First-principles data

crystal & space group & case & theory & remark & ionization potential (IP) [eV] & expt. \\
\hline
Sb2SeTe2 (010) & Pm, no. 6 & 14.7 Å thick film & rSCAN & - & 5.09 & - \\
rock-salt AgCl (001) & - & 21.8 Å thick film & PBEsol & - & 5.34 & AgCl (Fm-3m): ionisation energy = 7.55 eV (UPS) \\
Sc4InN5 & I4/mmm & (110) surface, 4.5 Å film & r²SCAN & - & 3.81 & - \\
wurtzite ZnO (11-20) & P63mc, no. 186 & 6.6 Å thick film & PBE & - & 6.12 & ZnO (P63mc): ionisation energy = 7.82 eV (photothreshold) \\
Cd2CaP2 (11-20) & P-3m1, no. 164 & 6.4 Å thick film & PBEsol & - & 4.49 & - \\
InAlTeSe & - & sheet & LDA & doubtful & 5.45 & - \\
YSc2Al2N5 & C2/m & (100) surface, 18.4 Å film & PBE & - & 5.22 & - \\
Ge3N4 & - & (0001) film, approximately 8 Å thick & LDA & - & 6.25 & - \\
SnZnO3 (001) & C2/m, no. 12 & 17.6 Å thick film & HSE06@PBE & - & 9.12 & - \\
ordered MgS0.5Se0.5 (11-20) & P3m1, no. 156 & 6.2 Å thick film & HSE06@PBE & - & 6.78 & - \\
hexagonal CdS (11-20) & - & 8.4 Å thick film & PBE0@PBE & - & 7.17 & CdS (P63mc): ionisation energy = 7.26 eV (photoemission) \\
wurtzite InAs (10-10) & - & 14.9 Å thick film & PBE & - & 4.83 & InAs (F-43m): ionisation energy = 5.3 eV (photoemission threshold) \\
Sn2ZnO5 (001) & Cmcm, no. 63 & 10.3 Å thick film & PBEsol & - & 6.63 & - \\
GaInAl2TeSe3 & Cm, no. 8 & sheet, number of layers: 4 & HSE06@PBE & doubtful & 5.91 & - \\
ScSbSeTe2 & - & sheet & PBE & doubtful & 3.61 & - \\
rhombohedral Bi2Te3 & R-3m & sheet, 2 layers & PBEsol & - & 5.15 & Bi2Te3 (R-3m): ionisation energy = 5.3 eV (photoemission threshold) \\
CdCl2 & R-3m, no. 166 & sheet, 1 ML & r²SCAN+D3(BJ) & - & 8.36 & - \\
Ga2AlP3 & P3m1 & (11-20) surface, 7.7 Å film & LDA & - & 5.65 & - \\
Ca2F3Cl (11-20) & R3m, no. 160 & 7.8 Å thick film & HSE06@PBE & - & 7.75 & - \\
PbS & - & sheet & PBE & - & 4.18 & - \\
ordered Zr0.5Ti0.5O2 & - & (100) film, roughly 8 Å in thickness, outermost O sites occupied by S & HSE06 & - & 8.18 & - \\
InSb-I (110) & - & 11.7 Å thick film & PBE & - & 4.53 & ionisation energy = 4.77 eV (single crystal, (110) face, photoelectric threshold) \\
TiGeO4 & Cmmm & (010) surface, 13.0 Å film & PBE & - & 7.75 & - \\
Cs2GeCl6 (111) & Fm-3m, no. 225 & 5.7 Å thick film & LAK & - & 6.99 & - \\
Ga2S3 & R-3 & (11-20) surface, 6.2 Å film & PBEsol & doubtful: the cells may differ in a second way, such as a distortion that only some of them made, so their differences needn't come from the stated change & 6.23 & - \\
Li2SbNbO6 (11-20) & R-3, no. 148 & 10.4 Å thick film & PBE & - & 7.16 & - \\
GeTe & - & (11-20) film, roughly 13 Å in thickness, outermost Ge sites occupied by Cd & r²SCAN & - & 4.80 & - \\
Sn2H & - & sheet & r²SCAN+rVV10 & - & 4.71 & - \\
MgZnTe2 & P3m1 & (11-20) surface, 4.5 Å film & HSE06@PBE & - & 6.33 & - \\
SiGeN2O (100) & P21, no. 4 & 14.3 Å thick film & LDA & - & 7.02 & - \\
Zn2MgSeTe2 (010) & Imm2, no. 44 & 6.4 Å thick film & PBEsol & - & 5.19 & - \\
AlInAsSb (11-20) & R3m, no. 160 & 6.5 Å thick film & HSEsol & - & 5.37 & - \\